Pb2OS [P-4m2] was studied in rev-vdW-DF2, where its E_form equals -0.6 eV/atom.

InAlAsBi [P3m1] was studied in DFT (LDA), where its bulk modulus equals 50 GPa.

Within DFT-r2SCAN, intermetallic Ag11CuSn4 [Fmm2] is found to have a N(E) within ~0.4 eV of EF of 0.243 states/eV per atom.

intermetallic CaAl2 [Fd-3m] (on the lattice of CaPd2) was studied in DFT-PBE, where its calculated Eg equals 0.0 eV.

hcp Ru [P63/mmc] was studied in DFT-PBEsol, where its cell volume per atom equals 13 Å3/atom. In experiments on it, the volume is 13.55 Å³/atom (diffraction).

As2V2O7 [P21/c] was studied in PBE+U, where its highest spin moment of any atom equals 2.680 μ_B.

Within GW (G0W0@PBE), cubic CdTe [F-43m] (+3% biaxial strain in the (111) plane) is found to have a calculated min. direct gap of 1.089 eV. In the lab, unstrained CdTe (sphalerite, F-43m) shows a band gap of 1.5 eV (at Γ).

AuCuSn2 [P3m1] (-2% uniaxial strain along [0001]) was studied in DFT-PBEsol (remark: doubtful), where its strain energy Es equals 4.276 meV/atom and its axial stress under uniaxial loading (tensile positive) equals -3.364 GPa.